DFT results

DFT-r2SCAN gives Hf3Lu6N10 (C2/m) a K0 of 187 GPa.

DFT-r2SCAN predicts that chromium tantalate (Pbcn) has a K0 of 255 GPa. When CrTaO4 (alloy, P42/mnm) is measured, the bulk modulus is 181 GPa.

DFT-r2SCAN gives O32PtTi15 (C2) a K0 of 229 GPa.

DFT-r2SCAN gives CuLa3S5 (Pnma) a K0 of 72 GPa.

r²SCAN+U predicts that Ba2CoO4 (P21/c) has a K0 of 65 GPa.

r²SCAN+U+rVV10 gives manganese(IV) sulfate (P-3) a K0 of 35 GPa.

DFT-r2SCAN gives Al4Co2GaZr (I4/mmm) a K0 of 133 GPa.

DFT-r2SCAN predicts that HfSb2O7 (C2/c) has a K0 of 167 GPa.